Formula & Space group & System & Theory & Result & lab value \\
\hline
magnesium diiodide (MgI$_2$) & - & atomically thin sheet, bilayer, parallel stacking, I above subsurface I & PBE+D3(BJ) & theoretical smallest direct gap 3.947 eV & - \\
triclinic AlGaScBP$_4$ & P1 & superlattice period 2 + 2 & RPBE & volume 19.9 Å³ per atom & - \\
indium(II) selenide (InSe) & - & atomically thin sheet & HSE06@PBE & ionization energy 6.44 eV & - \\
WFe2Al & Fm-3m & - & PBEsol & density 11.03 g/cm³; mean distance to the nearest neighbour 2.507 Å; lattice constant a 5.790 Å; mean distance from W to its 8 nearest neighbours 2.507 Å & - \\
monoclinic PdPtTe$_2$SeS & Pm & superlattice period 2 + 2 & optB88-vdW & formation energy -0.28 eV per atom & - \\
tetragonal Al$_2$SbAs & P$\bar{4}$m2 & superlattice period 1 + 1 & PBE+D3(BJ) & volume 25.8 Å³ per atom & - \\
zinc-blende gallium(III) antimonide & F$\bar{4}$3m & - & revPBE & shear modulus (Hill average) 27.90 GPa; Young's modulus (Hill average) 68.73 GPa; elastic constant C11 69.39 GPa; elastic constant C12 29.29 GPa; elastic constant C44 34.82 GPa; Poisson's ratio (Hill average) 0.232 & shear modulus 34.2 GPa (isotropic average of measured elastic constants), Young's modulus 88 GPa (zincblende, isotropic polycrystal average), C11 88.4 GPa (at 298 K, from ultrasonic wave velocities), C12 40.4 GPa (cubic, 298 K), C44 43.3 GPa (zincblende, single crystal), Poisson's ratio 0.3 (sphalerite) \\
tungsten(IV) selenide (WSe$_2$) & - & atomically thin sheet, bilayer, 180° twist, Se on top of Se & r2SCAN+rVV10 & theoretical band gap 1.60 eV & - \\
monoclinic SnGeTeSe & Cm & superlattice period 2 + 2 & PET-MAD-S 1.6 (machine-learned potential) & elastic Debye temperature 189.3 K & - \\
trigonal MoTiC & P3m1 & - & PBEsol & volume 12.3 Å³ per atom & - \\
tetragonal AgNaCl$_2$ & P4/mmm & superlattice period 1 + 1 & PBE & electron effective mass 0.31 electron masses & - \\
B2S2Te & - & sheet, two layers, parallel, S over a deeper S & LDA & density of states within about 0.2 eV of the Fermi level 0.318 states/eV per atom & - \\